crystal, symmetry, theory, remark, mean atomic volume [Å^3/atom], observed
monoclinic bismuth oxide, -, "MACE-MPA-0 (a learned potential that was trained on PBE), at its own relaxed structure and not DFT's", -, 17.2, volume = 16.51 Å³/atom (diffraction)
hexagonal Pd2Ge, -, r2SCAN meta-GGA, -, 15.1, -
orthorhombic Ba2HgS5, Pnma, rVV10, -, 28.0, "volume = 27.67 Å³/atom (293 K, diffraction)"
MnIrSn, F-43m, DFT (PBEsol), -, 18.5, volume = 19.69 Å³/atom (diffraction)
Yb, Fm-3m, MS2, -, 32.3, Yb (P63/mmc): volume = 41.63 Å³/atom (diffraction)
skutterudite cobalt triarsenide, -, DFT (PBEsol), -, 16.9, volume = 17.26 Å³/atom (diffraction)
Hf2SnC MAX phase, P63/mmc, BLYP, -, 18.3, -
beta-thorium disilicide, -, r²SCANh, -, 20.3, volume = 19.35 Å³/atom (diffraction)
hcp cadmium, P63/mmc, DFT (PBE), -, 22.8, volume = 21.59 Å³/atom (diffraction)
vacancy-ordered double perovskite cesium hexabromostannate, -, r²SCAN+rVV10, -, 34.8, -
hexagonal Hg3AsS4Br, P63mc, optB88-vdW, -, 25.8, -
Zr2Co, I4/mcm, B3LYP, -, 19.6, volume = 18.62 Å³/atom (diffraction)
Fe2GeO4, Fd-3m, BLYP, -, 11.1, volume = 10.63 Å³/atom (diffraction)
rhombohedral gallium fluoride, R-3c, r²SCAN+D3, -, 11.3, "volume = 11.77 Å³/atom (293 K, diffraction)"
tetragonal uranium diarsenide, P4/nmm, PBE0, -, 22.0, volume = 21.15 Å³/atom (diffraction)
cubic copper, Fm-3m, vdW-DF2, -, 13.2, volume = 11.83 Å³/atom (diffraction)
Ti2AlN, P63/mmc, LAK, -, 13.3, -
spinel ZnCr2S4, Fd-3m, LAK, -, 18.6, volume = 17.78 Å³/atom (diffraction)
tetragonal Mn15Si26, I-42d, DFT (PBE), -, 12.0, volume = 12.18 Å³/atom (diffraction)
tetragonal triuranium silicide, -, r²SCAN0, -, 23.0, volume = 19.77 Å³/atom (diffraction)
xenotime-type lutetium phosphate, -, AM05, -, 11.6, "volume = 11.44 Å³/atom (298 K, diffraction)"
monoclinic Tl2Hg3Te4, C2/c, DFT-LDA, -, 29.7, "volume = 31.42 Å³/atom (293 K, diffraction)"
TbInO3, P63cm, PBE+D3, -, 14.3, "volume = 14.14 Å³/atom (273 K, diffraction)"
full-Heusler Co2MnSn, -, B3LYP, -, 15.0, volume = 13.57 Å³/atom (diffraction)
alpha-MgH2, P42/mnm, vdW-DF-cx, -, 10.2, volume = 10.27 Å³/atom (diffraction)
wurtzite cadmium sulfide, P63mc, r²SCAN+rVV10, -, 25.0, volume = 25.12 Å³/atom (diffraction)
monoclinic Li2ZrO3, C2/c, B3LYP, -, 10.5, -
MoOCl2, C2/m, B3LYP, it relaxed far from the starting structure, 29.4, -
B2 ScPt, Pm-3m, BLYP, -, 18.8, volume = 17.45 Å³/atom (diffraction)
orthorhombic SiP, Cmc21, OFR2, -, 21.0, "volume = 20.64 Å³/atom (293 K, diffraction)"
hexagonal Mn5Si3, -, r²SCAN+rVV10, -, 12.5, volume = 12.38 Å³/atom (diffraction)
rhombohedral nickel subsulfide, R32, "MACE-MPA-0 (a learned potential that was trained on PBE), at its own relaxed structure and not DFT's", -, 13.4, volume = 13.60 Å³/atom (diffraction)